Computed values

AgAu3Pd2 (space group C2/m, #12), +1% biaxial strain in the (001) plane
functional: r2SCAN meta-GGA
volume: 16.8 Å³ per atom

AlNaH4 (space group I-4m2, #119)
functional: DFT (PBE)
volume: 12.2 Å³ per atom
experiment: AlNaH4 (I41/a): volume 11.92 Å³/atom (diffraction)

FeSrCO2 (space group P4/mmm, #123), -1.2% biaxial strain in the (100) plane
functional: SevenNet-l3i5 (machine-learned potential)
volume: 12.1 Å³ per atom

FePt9 (space group P-6m2)
functional: DFT (PBE)
volume: 15.4 Å³ per atom

eta2-CuAl
functional: DFT (PBE)
volume: 14.2 Å³ per atom
experiment: volume 14.03 Å³/atom (diffraction)

GaInSe3 (space group I4/mcm, #140)
functional: MACE-MPA-0 (machine-learned potential)
remark: doubtful: it relaxed to a cell whose proportions differ from the given one's by over 8%
volume: 24.1 Å³ per atom

Zr2SrBaO6 (space group Amm2, #38), +0.8% biaxial strain in the (100) plane
functional: MACE-MPA-0 (machine-learned potential)
volume: 15.3 Å³ per atom

Si3C2Ge (space group P3m1), at 10 GPa
functional: MACE-MPA-0 (machine-learned potential)
volume: 12.4 Å³ per atom

TiBaO2S (space group P4/mmm, #123), at 10 GPa
functional: DFT-LDA
volume: 14.5 Å³ per atom

GaAsP2S6 (space group P2_1, #4)
functional: rev-vdW-DF2
volume: 22.2 Å³ per atom

AlIn2As3 (space group P3m1, #156)
functional: vdW-DF2
volume: 30.1 Å³ per atom

Pd2NdSi2 (space group I4/mmm, #139), +1.6% biaxial strain in the (001) plane
functional: SevenNet-0 (machine-learned potential)
volume: 18.2 Å³ per atom

Li2Lu (space group Fd-3m)
functional: DFT (PBEsol)
volume: 21.7 Å³ per atom

zinc-blende GeC (space group F-43m, #216)
functional: WC
volume: 12.0 Å³ per atom

CaSrSn2O6 (space group P4/mmm), at 3 GPa
functional: MACE-MPA-0 (machine-learned potential)
volume: 13.4 Å³ per atom

CuCdZnO3 (space group P4mm, #99)
functional: r2SCAN+rVV10
volume: 12.5 Å³ per atom

WHf2 (space group Cmmm, #65), -1.2% uniaxial strain along [010]
functional: PET-MAD-S 1.6 (machine-learned potential)
volume: 19.6 Å³ per atom

Cu2HgSnO4 (space group I-42m)
functional: DFT (PBEsol)
volume: 13.7 Å³ per atom

marcasite-type RuSb2 (space group Pnnm, #58)
functional: r2SCAN+rVV10
volume: 21.3 Å³ per atom
experiment: volume 21.05 Å³/atom (diffraction)

CsCl-type ZnLa (space group Pm-3m, #221)
functional: DFT (PBE)
volume: 26.6 Å³ per atom
experiment: volume 26.37 Å³/atom (diffraction)

Ca3TiCBi2 (space group P-6m2, #187)
functional: SevenNet-l3i5 (machine-learned potential)
volume: 25.9 Å³ per atom

Re2YSiC (space group Cmcm, #63), +1.5% uniaxial strain along [100]
functional: DFT (PBEsol)
volume: 15.4 Å³ per atom

AuP2Cl (space group Cmcm, #63), at 1.5 GPa
functional: PET-OMAD-S (machine-learned potential)
remark: doubtful: it relaxed to a cell whose proportions differ from the given one's by over 8%
volume: 19.5 Å³ per atom

Ir2Cr4O9F2 (space group C2/m, #12)
functional: PBE+U
volume: 12.2 Å³ per atom

Ti2Si3C5 (space group R3m, #160), +1.5% biaxial strain in the (0001) plane
functional: DFT (PBE)
volume: 11.8 Å³ per atom

SnGe4STe4 (space group R3m, #160)
functional: rev-vdW-DF2
volume: 27.0 Å³ per atom

NbTaC2 (space group C2/m, #12), -1.6% uniaxial strain along [001]
functional: PET-OMat-S (machine-learned potential)
volume: 11.3 Å³ per atom

Ga2In2PAs2Sb (space group Pmm2, #25), +1.6% uniaxial strain along [001]
functional: PET-OMat-S (machine-learned potential)
volume: 27.5 Å³ per atom

Sc3GaN4 (space group Pmmm, #47)
functional: DFT (PBE)
volume: 11.2 Å³ per atom

Hf3SiO8 (space group Immm, #71), -1.5% biaxial strain in the (100) plane
functional: PET-OMat-S (machine-learned potential)
volume: 11.2 Å³ per atom

Ge2Si (space group P3m1, #156), +4.5% biaxial strain in the (0001) plane
functional: GFN1-xTB (tight binding)
volume: 25.1 Å³ per atom

GaAlPSb (space group R3m)
functional: DFT (PBE)
volume: 25.1 Å³ per atom